GFN1-xTB (tight binding) predicts that tetragonal Pb4SnSe5 (I4/mmm, no. 139) has a mean atomic volume of 25.2 Å³ per atom. PET-OMAD-S (machine-learned potential) predicts that tetragonal GaSb (I-4m2, no. 119) has a mean atomic volume of 22.9 Å³ per atom. PBEsol predicts that tetragonal BaPbNb2O6 (P4/mmm, no. 123) has a mean atomic volume of 13.3 Å³ per atom. PBEsol gives orthorhombic CoPtAl2 (Pmc21, no. 26) a mean atomic volume of 13.5 Å³ per atom. PBE gives orthorhombic Sc3Ru2CoGe3 (Amm2, no. 38) a mean atomic volume of 16.1 Å³ per atom. PBE gives tetragonal PtAl2 (I4/mmm, no. 139) a mean atomic volume of 15.3 Å³ per atom. As measured, PtAl2 (Fm-3m) has a volume of 17.20 Å³/atom (diffraction). vdW-DF-cx gives rhombohedral LiBiO3 (R-3, no. 148) a mean atomic volume of 12.7 Å³ per atom. SevenNet-l3i5 (machine-learned potential) gives rhombohedral LuY (R-3m, no. 166) a mean atomic volume of 30.8 Å³ per atom.